Calculated properties

Within DFT-PBEsol, Ni3Si [Pm-3m] (+1.6% uniaxial strain along [111]) (remark: doubtful) is found to have a resistivity from phonons at 300 K (in the basal plane) of 37.71 μΩ cm, a resistivity from phonons at 300 K (along c) of 39.35 μΩ cm, an electron-phonon coupling constant λ of 0.112 and an electrons' mean free path at 300 K of 10.54 nm. In experiments on unstrained Ni3Si (Pm-3m), the resistivity is 80 μΩ cm (295 K, lower end of the range 80–90 quoted in a review's table) and the resistivity is 93 μΩ cm (293 K).

α-Ta2C [P-3m1] (+1% [0001] uniaxial strain) was studied in DFT-PBEsol, where its resistivity from phonons at 300 K (in the basal plane) equals 16.46 μΩ cm, its resistivity from phonons at 300 K (along c) equals 13.43 μΩ cm, its electron-phonon coupling constant λ equals 0.178 and its electrons' mean free path at 300 K equals 17.80 nm. Measurements on unstrained Ta2C (P-3m1) find a resistivity of 49 μΩ cm (293 K).

Lu [P63/mmc] was studied in DFT-PBEsol, where its resistivity from phonons at 300 K (in the basal plane) equals 52.82 μΩ cm, its resistivity from phonons at 300 K (along c) equals 24.26 μΩ cm, its electron-phonon coupling constant λ equals 0.569 and its electrons' mean free path at 300 K equals 2.727 nm. As measured, it has a resistivity of 76.6 μΩ cm (in the basal plane, 295 K, handbook value), a resistivity of 34.7 μΩ cm (along c, 295 K, handbook value) and an electron–phonon coupling constant of 0.31.

Within DFT-PBEsol, ScTiN2 [P4/nmm] (2:2 superlattice) is found to have a resistivity from phonons at 300 K (in the basal plane) of 30.30 μΩ cm, a resistivity from phonons at 300 K (along c) of 98.03 μΩ cm, an electron-phonon coupling constant λ of 0.608 and an electrons' mean free path at 300 K of 4.394 nm.

TiTaN [P3m1] (on the lattice of TiWN) was studied in DFT-PBEsol, where its resistivity from phonons at 300 K (in the basal plane) equals 19.74 μΩ cm, its resistivity from phonons at 300 K (along c) equals 12.95 μΩ cm, its electron-phonon coupling constant λ equals 0.190 and its electrons' mean free path at 300 K equals 14.21 nm.

Within DFT-PBEsol, rock-salt SnAs [Fm-3m] (+2% uniaxial strain along [001], other dimensions held) is found to have a resistivity from phonons at 300 K (in the basal plane) of 8.223 μΩ cm, a resistivity from phonons at 300 K (along c) of 10.53 μΩ cm, an electron-phonon coupling constant λ of 0.536 and an electrons' mean free path at 300 K of 10.81 nm. When unstrained SnAs (Fm-3m) is measured, the resistivity is 50 μΩ cm (298 K) and the electron–phonon coupling constant is 0.62 (by McMillan's formula, from transport and heat capacity measurements).

Within DFT-PBEsol, CuAl2-type AgIn2 (+1% biaxial strain parallel to (001), zero out-of-plane strain) is found to have a resistivity from phonons at 300 K (in the basal plane) of 10.76 μΩ cm, a resistivity from phonons at 300 K (along c) of 11.99 μΩ cm, an electron-phonon coupling constant λ of 0.663 and an electrons' mean free path at 300 K of 9.059 nm.

Within DFT-PBEsol, AlB2-type YB2 [P6/mmm] is found to have a resistivity from phonons at 300 K (in the basal plane) of 12.14 μΩ cm, a resistivity from phonons at 300 K (along c) of 14.91 μΩ cm, an electron-phonon coupling constant λ of 0.381 and an electrons' mean free path at 300 K of 10.03 nm. As measured, it has a resistivity of 39 μΩ cm (single crystal, in the basal plane, 293 K) and a resistivity of 39 μΩ cm (298 K).

Within DFT-PBEsol, Pd2AgSn [P-6m2] (on the lattice of Au2AgSn) is found to have a resistivity from phonons at 300 K (in the basal plane) of 10.25 μΩ cm, a resistivity from phonons at 300 K (along c) of 17.03 μΩ cm, an electron-phonon coupling constant λ of 0.289 and an electrons' mean free path at 300 K of 12.60 nm.

Within DFT-PBEsol, Cu2Al3 [P-3m1] is found to have a resistivity from phonons at 300 K (in the basal plane) of 6.886 μΩ cm, a resistivity from phonons at 300 K (along c) of 8.661 μΩ cm, an electron-phonon coupling constant λ of 0.244 and an electrons' mean free path at 300 K of 19.52 nm.

Within DFT-PBEsol, BaAl4 [I4/mmm] is found to have a resistivity from phonons at 300 K (in the basal plane) of 18.87 μΩ cm, a resistivity from phonons at 300 K (along c) of 51.43 μΩ cm, an electron-phonon coupling constant λ of 0.302 and an electrons' mean free path at 300 K of 11.27 nm.

Within DFT-r2SCAN, rock-salt YSe [Fm-3m] (-1% (001) biaxial strain) is found to have a resistivity from phonons at 300 K (in the basal plane) of 36.39 μΩ cm, a resistivity from phonons at 300 K (along c) of 47.60 μΩ cm, an electron-phonon coupling constant λ of 1.178 and an electrons' mean free path at 300 K of 2.912 nm.